First-principles data

| formula | symmetry | system | observed | functional | remark | result |
|---|---|---|---|---|---|---|
| monoclinic ordered ZnSn0.5Ge0.5N2 | Pc, monoclinic | -0.75% uniaxial strain along [001] | - | DFT (PBE) | - | unit-cell parameter a 5.406 Å; unit-cell parameter b 6.689 Å; lattice constant c 5.656 Å; crystal density 6.141 g/cm³; ⟨dNN⟩ 1.967 Å; minimum first-shell distance around N 1.880 Å |
| AuCuSn8 | C222 | -1% uniaxial strain along [010] | - | DFT (PBE) | doubtful: the k-mesh, or the interpolation on it, may be too coarse | unit-cell parameter a 6.676 Å; lattice constant c 6.550 Å; crystal density 7.920 g/cm³; ⟨dNN⟩ 2.820 Å; minimum first-shell distance around Sn 2.800 Å; maximum first-shell Sn–neighbour separation r_max 3.117 Å |
| orthorhombic Zr2LaNaO6 | Pmma, orthorhombic | - | - | DFT (r2SCAN) | - | unit-cell parameter a 5.767 Å; unit-cell parameter b 8.154 Å; lattice constant c 5.731 Å; crystal density 5.427 g/cm³; ⟨dNN⟩ 2.138 Å; minimum first-shell distance around O 2.024 Å |
| orthorhombic diantimony triselenide (Sb2Se3) | Pnma, orthorhombic | +0.75% biaxial strain in the (100) plane | Sb2Se3 (orthorhombic, Pnma): a = 11.775, b = 3.975, c = 11.626 Å (300 K, Pnma setting, powder XRD, on the paper's own axes); unstrained Sb2Se3 (orthorhombic, Pnma): density = 5.81 g/cm³ | PBE+D3(BJ) | - | unit-cell parameter a 11.60 Å; unit-cell parameter b 4.019 Å; lattice constant c 11.40 Å; crystal density 6.007 g/cm³; ⟨dNN⟩ 2.690 Å; minimum first-shell distance around Sb 2.637 Å |